At the GGA-PBEsol level, Ti2AlC MAX phase (P63/mmc) shows a density of states within about 0.2 eV of the Fermi level of 0.333 states/eV per atom, a shear modulus (Hill average) of 120.9 GPa, a Young's modulus (Hill average) of 284.2 GPa, an elastic constant C11 of 320.6 GPa, an elastic constant C12 of 65.77 GPa and an elastic constant C13 of 64.45 GPa. When it is measured, the shear modulus is 118 GPa and the Young's modulus is 277.6 GPa (300 K, resonant ultrasound spectroscopy).

According to r²SCAN, Al6C3N2 (R-3m) (+1% uniaxial strain along [1-100], other dimensions held) has an energy relative to the unstrained cell of 1.051 meV/atom and a uniaxial stress, positive in tension of 3.259 GPa.